Calculated properties

formula & symmetry & case & theory & remark & result & experiment \\
\hline
I₂La₂P & P3̄m1, trigonal & - & vdW-DF-cx & - & magnetic moment 0.0 μB/atom & - \\
F₂Sr₂Te & I4/mmm, tetragonal & - & r2SCAN+rVV10 & - & volume per atom 22 A^3/atom & - \\
Gd₃IO₄ & R3̄m, rhombohedral & - & BEEF-vdW & the magnetic order is undecided & magnetic moment 0.9 μB/atom & - \\
lead palladium oxide & Imma, orthorhombic & - & r2SCAN+rVV10 & - & ΔH_f -1.0 eV/atom & - \\
K2PtF6 & Pnnm & - & r2SCAN+rVV10 & - & volume per atom 14 A^3/atom & K2PtF6 (P-3m1): volume 14.81 Å³/atom (diffraction) \\
B19 IrMo & - & (100)-oriented surface & DFT (PBE) & - & WF 4.8 eV & - \\
CsGePtRb & P3m1, trigonal & compare: mixture & BEEF-vdW & - & E_f (BEEF-vdW) -0.299 eV/atom; Bayesian error estimate for the energy of formation (BEEF-vdW) 0.168 eV/atom; spread in the energy relative to the mixture of competing phases 74 meV atom⁻¹; fraction of the ensemble in which it is lower in energy than the mixture of competing phases 41 % & - \\
rock-salt SnAs & Fm-3m & - & DFT (PBE) & - & density 6.58 g/cm³; formation energy with respect to competing phases 10 meV atom⁻¹; atomization energy per atom 3.13 eV/atom; density of states at the Fermi energy 0.33 per eV per atom & - \\
As₂HRb₂Ti₂ & I4/mmm, tetragonal & - & r2SCAN+rVV10 & - & volume per atom 22 A^3/atom & - \\
Na-doped CuAlO₂ (10^20.7 cm⁻³) grown at 1100 °C with an anion share of 1 and a Cu share of 0.5 & - & - & VASP (PBEsol with hybrid band edges) & - & supersaturation of the dopant 0.445 eV & - \\
CsPt₂ & P6/mmm, hexagonal & - & DFT (PBEsol) & - & volume per atom 29 A^3/atom & - \\
lead bromoiodide & P3̄m1, trigonal & (0001)-oriented surface & band alignment in G0W0 (on r2SCAN's bands) & - & G₀W₀ ionization energy (IE) of the lowest-energy facet 7.64 eV; E_vac − E_CBM (G_0W_0) 3.87 eV & - \\
GaZrS2 & R-3m & - & r2SCAN+rVV10 & - & ΔH_f -1.2 eV/atom & - \\
Si: silicon with 4 H added, structure 8cc986 & - & - & DFT (r2SCAN) & - & E − E_start -0.20 eV & - \\
Cu₃Se₂TaTe₂ & Cmm2, orthorhombic & - & hybrid DFT (HSE06) & - & calculated direct band gap 2.41 eV & - \\
As₂S₆Ti₃ & R3̄m, rhombohedral & (0001)-oriented surface & BEEF-vdW, on RPBE's structures & - & energy of adsorption E_ad of hydrogen at the BEEF-vdW level 0.33 eV & - \\
δ-lithium aluminium oxide & - & - & DFT (r2SCAN) & - & calculated direct band gap 7.38 eV & - \\
CsHLaSn & Cmcm, orthorhombic & - & DFT (r2SCAN) & - & volume per atom 33 A^3/atom & - \\
AgAl₂CuTe₄ & I4̄2m, tetragonal & (001)-oriented surface & HSE06, with the vacuum from r2SCAN+rVV10 & - & IP (HSE06) 5.75 eV; HSE06 electron affinity of the most stable surface 4.10 eV & - \\
Co₄FeGe₂Mn & R3̄m, rhombohedral & - & DFT (r2SCAN) & - & volume per atom 12 A^3/atom & - \\
HfO₆Pb₂ & Pbcn, orthorhombic & (100)-oriented surface & r2SCAN+rVV10 & - & ionisation potential from a semi-local functional 8.38 eV; electron affinity χ from a semilocal functional 6.98 eV & - \\
cadmium dibromide & R3̄m, rhombohedral & - & HSE06+D3 & - & ΔH_f -1.0 eV/atom & CdBr2 (C19, R-3m): formation enthalpy -316.2 kJ/mol, or -1.092 eV/atom (298.15 K) \\
hcp rhenium & P6₃/mmc, hexagonal & - & DFT (PBE) & - & volume per atom 15 A^3/atom & volume 14.71 Å³/atom (diffraction) \\
In₂S₆Zn₃ & P3m1, trigonal & - & DFT (r2SCAN) & - & density 4.32 g/cm³; formation energy with respect to competing phases 74 meV atom⁻¹; atomization energy per atom 3.26 eV/atom & In2S6Zn3 (hexagonal): density 4.31 g/cm³ (calculated from lattice parameters) \\
Cu2O, doped with 10^18 cm⁻³ N, grown at 750 °C with anion share 0.8 & - & - & VASP (PBEsol with hybrid band edges) & - & acceptor ionization energy 0.512 eV; log10 of the compensating charge concentration in cm⁻³ 18.73 & - \\
Th3WN6 & P1 & - & DFT (r2SCAN) & - & volume per atom 15 A^3/atom & - \\
K2PtCl6-type thallium hexachlorozirconate & - & - & hybrid DFT (HSE06) & - & calculated direct band gap 4.69 eV & - \\
Ba₃NiRh & R3m, rhombohedral & (0001)-oriented surface & r2SCAN+rVV10 & - & surface energy per unit area 0.3 J m-2 & - \\
copper(II) sulphide & P6₃mc, hexagonal & - & DFT (r2SCAN) & - & volume per atom 17 A^3/atom & CuS (P63/mmc): volume 17.04 Å³/atom (diffraction) \\
HfSn2O4 & P42/mbc & - & DFT (r2SCAN) & - & calculated direct band gap 2.23 eV & - \\
GaP with Be impurities at 10^19 cm⁻³, grown at 1000 °C under conditions corresponding to 0.35 on a scale from anion-poor (0) to anion-rich (1) & - & - & VASP (PBEsol) & - & log10 of the hole concentration in cm⁻³ 19.00; log10 of the solid solubility limit in atoms/cm³ 20.57; supersaturation of the dopant -0.784 eV & - \\
GaSb doped with zinc (10^17.3 cm⁻³) and boron (10^19.2 cm⁻³) and annealed at 700 °C following growth at 700 °C in 10^−1 bar of hydrogen with anion share 0.5 & - & - & VASP (PBEsol with hybrid band edges) & - & log10 of the hole concentration in cm⁻³ 18.98; acceptor ionization energy 0.0107 eV; log10 of the compensating charge concentration in cm⁻³ 15.81; supersaturation of the dopant 0.956 eV & - \\